* K2ClBr (R-3m), +3% uniaxial strain along [11-20]: vdW-DF-cx cell volume per atom 34.1 Å3/atom
* EuAuIn (Pnma): PBE+U cell volume per atom 26.5 Å3/atom [experiment: volume = 25.03 Å³/atom (diffraction)]
* Pb2SeTe (P2/m), P4/mmm order: MACE-MPA-0 (machine-learned potential) cell volume per atom 33.0 Å3/atom
* Ge1 Si3 (No. 10): PET-OMAD-S (machine-learned potential) cell volume per atom 20.6 Å3/atom
* β-bismuth(I) iodide: PBE+D3(BJ) cell volume per atom 39.4 Å3/atom [experiment: volume = 39.78 Å³/atom (diffraction)]
* Ge1 Si1 Ti1 (No. 22), -1% uniaxial strain along [001]: GGA-PBE cell volume per atom 15.1 Å3/atom
* InScN2 (P3m1): MACE-MPA-0 (machine-learned potential) cell volume per atom 15.2 Å3/atom
* F4 Pb1 Sr1 (No. 166), -1% biaxial strain in the (0001) plane: MACE-MPA-0 (machine-learned potential) cell volume per atom 17.3 Å3/atom